MnSrP (P4/nmm), neutral vacancy on the Sr sublattice (V_Sr), vs. pure elements, 24 atoms/cell
functional: HSE06
remark: doubtful: it includes the strain energy of another functional's geometry
defect formation energy: 1.55 eV

β-magnesium molybdate (C2/m), P replacing O (P_O) (site 1 of 5), substitution level 1/32
functional: RS-DDH
remark: doubtful
calculated widest gap near the Fermi level: 2.856 eV
lab value: MgMoO4 (C2/m): optical gap 4.97 eV (the energy at which the edge's Urbach tails converge, from 100 to 500 K, by optical absorption, on a single crystal)

Ir3Mg (I4/mmm), neutral vacancy on the Ir sublattice (V_Ir) (site 1 of 2), supercell size: 32 atoms
functional: HSE06
density of states within about 0.4 eV of the Fermi level: 0.584 states/eV per atom

Ag2Au3Pt2(001) surface (C2/m), 17.0 Å thick film
functional: optB88-vdW
work function: 5.21 eV

Al3GaSc4N8 (Cm)
functional: HSE06
calculated widest gap near the Fermi level: 3.835 eV
calculated gap between filled and empty levels: 3.835 eV

Al8Pt2Rh5Ir (Fmmm)
functional: PET-OMat-S (machine-learned potential)
energy of formation: -1.02 eV per atom

potassium hexafluoroarsenate(001) surface (C2/m), 12.6 Å thick film
functional: HSE12
calculated smallest direct gap: 9.041 eV

Zn2CdSeTe2(100) surface (I-4m2), 6.4 Å thick film
functional: TASK
electron affinity: 3.02 eV

Ta5WMo6 (Immm)
functional: r²SCAN
density of states within about 0.4 eV of the Fermi level: 0.597 states/eV per atom

InNiSb (F-43m)
functional: r²SCAN
density of states within about 0.2 eV of the Fermi level: 0.338 states/eV per atom
mean Fermi velocity: 7.575 10⁵ m/s

SnLiRbBrCl5 (P1)
functional: SevenNet-l3i5+D3(BJ) (machine-learned potential)
energy of formation: -1.51 eV per atom

AlGaSSe2 (Cc)
functional: PBEsol
volume: 23.5 Å³ per atom

cubic SrTiO3 (Pm-3m), Si substituting for O, 1 in 24
functional: HSE06
calculated gap between filled and empty levels: 0.308 eV
net spin moment of the cell: 2 μB
largest spin moment on one atom: 0.490 μB

SnPd8 (I4/mmm)
functional: HSE06
density of states within about 0.2 eV of the Fermi level: 0.634 states/eV per atom

Sn2Ni3 (C2/m), Al replacing Sn (Al_Sn) (6-fold site), substitution level 1/12
functional: PBEsol
substitution energy: -0.45 eV

ScCu5Sn2 (P4/mmm), Nb substituting for Sc, 1 in 4
functional: r²SCAN
substitution energy: 1.28 eV